Computed values

AgAl (R-3m) | DFT (LDA) | elastic stiffness constant C13 79.06 GPa | elastic stiffness constant C33 228.4 GPa | elastic stiffness constant C44 35.08 GPa | νH 0.373 | longitudinal sound velocity vl (polycrystalline) 4.768 km s⁻¹ | polycrystalline transverse sound velocity 2.147 km s⁻¹
δ3-MoN | PET-OMat-S (machine-learned potential) | energy per atom referenced to the WC-type structure -91.67 meV/atom
ordered Ga₀.₆₂₅Al₀.₃₇₅As₀.₅Sb₀.₅ (Cm, No. 8), uniaxial strain ∥ [100]: +2%, transverse dimensions constant | DFT (LDA) | strain energy Es 3.776 meV/atom | uniaxial normal stress (compression negative) 2.485 GPa
Fe3 Pt3 Sc1 Ta1 (P-4m2, No. 115), -1% (001) biaxial strain | DFT-PBE | mean atomic volume 14.6 Å³/atom
ordered Ga₁.₅Al₀.₅O₃ (R-3, No. 148) | HSE06@PBE | calculated band gap 5.05 eV; vs measured: Ga1.5Al0.5O3 (alloy, monoclinic beta, C2/m): band gap 5.15 eV (film, XPS energy loss onset)
ordered Cs₀.₅Rb₀.₅PbCl₃ (P4/mmm, No. 123) | MACE-MPA-0+D3(BJ) (machine-learned potential) (remark: without LO-TO splitting) | highest optical phonon frequency at Γ 268 cm⁻¹
Ca1 F7 Na2 Ni1 (Ima2, No. 46) | PBE+U | mean atomic volume 14.9 Å³/atom
Al2 Se2 Te1 (R3m, No. 160) | rev-vdW-DF2 | DOS near EF (about ±0.2 eV) 0.208 states/eV per atom
ordered In₀.₂₅Al₀.₇₅P₀.₅Sb₀.₅ (R3m, No. 160) | LAK | calculated minimum direct band gap 1.173 eV
Ge3Si3N8 (P-6), +1.2% biaxial strain in the (0001) plane | DFT-PBEsol | mean atomic volume 11.6 Å³/atom
ZnAl2SnO6 (P-3m1) | SevenNet-l3i5+D3(BJ) (machine-learned potential) (remark: without LO-TO splitting) | highest optical phonon frequency at Γ 878 cm⁻¹
B2 AlRu | DFT-PBE | B0 205 GPa; vs measured: bulk modulus 208 GPa (polycrystal, experimental column of Table 8)